First-principles data

| crystal | symmetry | system | functional | remark | result | experimental value |
|---|---|---|---|---|---|---|
| ZnS | F-43m | As migration by the interstitial mechanism, zinc-blende, charge +1 | hybrid DFT (HSE06) | - | energy barrier for three-dimensional migration 0.82 eV | - |
| PuTe3 | Cmcm | - | r2SCAN+rVV10 | - | total magnetic moment per atom 1.21 μ_B/atom | - |
| Bi₃TaO₇ (001) surface | No. 20 | O-terminated, with O and BiTa beneath, from the bulk band edges | DFT (r2SCAN) | - | E_vac − E_CBM 3.12 eV | - |
| LiBC₄N₄ (lithium tetracyanoborate) | No. 215 | Vac_{N}× center, N-rich regime | DFT (r2SCAN) | - | ΔEf 5.77 eV | - |
| Zr₃Zn (110) surface | No. 223 | terminated by half a layer of Zn, with Zr beneath | DFT (r2SCAN) | - | surface energy σ 1.90 J m⁻² | - |
| CsAuF6 | R-3 | (11-20) surface, ending in F over F and F, from the bulk band edges | hybrid DFT (HSE06) | - | E_vac − E_CBM 5.92 eV | - |
| wurtzite GaN | P63mc | Cd on Ga's site | hybrid DFT (HSE06) | - | net spin magnetic moment ms at defect charge 0 1 μB; net spin magnetic moment ms at defect charge -1 0 μB | - |
| SrₓCa₁₋ₓTa₂O₆ (x = 0.083) | No. 62 | disordered solid solution | DFT (r2SCAN) | - | average Sr–O bond length 2.54 Å; average Ca–O bond length 2.48 Å | - |
| BaBi₃ (100) surface | No. 221 | terminated by half a layer of Bi, with BaBi beneath | r2SCAN+rVV10 | - | surface energy σ 0.58 J m⁻² | - |
| CoRu | No. 51 | single aluminum impurity atom | DFT (r2SCAN) | it replaces Ru; with a chemical potential of 0.0 eV for the replaced atom | ΔH_sol (elemental solute reference) -1.10 eV | - |
| corundum (alumina) | - | Mgᵢ center, growth conditions most conducive to defect formation | r2SCAN with HSE06 band edges | further charges may be stable | defect formation energy at mid-gap 2.94 eV | - |
| rock-salt CrN | Fm-3m | - | DFT (r2SCAN) | - | average volume per atom 8.9 Å³/atom | volume 8.92 Å³/atom (diffraction) |
| MnP-type nickel germanide | - | single iridium impurity atom | DFT (r2SCAN) | it replaces Ni | heat of solution ΔH_sol at the solubility limit 0.03 eV; ΔV 4.9 Å³ per solute atom | - |
| FeB-type HfB | Pnma | neutral Hf vacancy, Hf-rich | DFT (r2SCAN) | - | ΔEf 5.02 eV | - |
| anti-bixbyite magnesium nitride | - | Vac_{Mg} center | hybrid DFT (HSE06) | further charges may be stable | (-1/-2) CTL above the VBM 1.47 eV; (-1/-2) CTL below the CBM 1.29 eV | - |
| KY2CuS4 | Cmcm | (001) surface, ending in KCuS over S, from the bulk band edges | hybrid DFT (HSE06) | - | E_vac − E_CBM 3.06 eV | - |
| C4H10N2O10Zn | C2/c | (001) surface, ending in 2 O over O, N and Zn, from the bulk band edges | hybrid DFT (HSE06) | - | E_vac − E_CBM 3.47 eV | - |
| fluorite calcium fluoride | - | Y_{Ca}-La_{Ca} pair | DFT (r2SCAN) | - | association energy (> 0 is attractive) for La_{Ca}• + Y_{Ca}• -> (La_{Ca}–Y_{Ca})•• -0.53 eV; association energy (> 0 is attractive) for La_{Ca}× + Y_{Ca}• -> (La_{Ca}–Y_{Ca})• 0.17 eV | - |
| MgBeSn₂As₄ (001) surface | No. 82 | terminated by half a layer of As, with BeSn beneath, from the bulk band edges | hybrid DFT (HSE06) | - | ionisation energy 5.51 eV | - |
| Ba4Nb2TeO12 | R3m | Te vacancy | r2SCAN with HSE06 band edges | - | zero-phonon line for hole capture in charge state -2 2.57 eV; relaxation energy for hole capture in charge state -2 1.24 eV; avg. phonon energy (h⁺ capture at q = -2) 70 meV; Huang–Rhys factor S (lower bound, hole capture, q = -2) 17.8; classical barrier for nonradiative hole capture in charge state -2 0.35 eV; Eem (radiative h⁺ capture, initial charge -2) 1.33 eV | - |
| Ca₃BN₃ | No. 123 | Si_{B} center | r2SCAN with HSE06 band edges | - | number of unpaired electrons per defect of charge -1 0.00; number of unpaired electrons per defect of charge -2 1 | - |
| m-hafnium oxide | - | C_{O}-C_{O} pair | hybrid DFT (HSE06) | C_O–C_O(+8) may not be converged; the host may rearrange around C_O–C_O(+8); a level of C_O–C_O may be missing | metastable (+8/+7) CTL above the VBM 0.67 eV; metastable (+8/+7) CTL below the CBM 5.02 eV | - |
| Heusler Fe₂VGa (110) surface | - | Fe₂VGa-terminated, with Fe₂VGa beneath | DFT (r2SCAN) | - | shift of the outer V atoms toward the vacuum, relative to the slab midplane -0.19 Å; shift of the outer Ga atoms toward the vacuum, relative to the slab midplane 0.07 Å; shift of the outer Fe atoms toward the vacuum, relative to the slab midplane 0.04 Å | - |
| NbMn₂P₁₂ (001) surface | No. 15 | P-terminated, with Mn beneath, from the bulk band edges | DFT (r2SCAN) | - | E_vac − E_CBM 4.73 eV | - |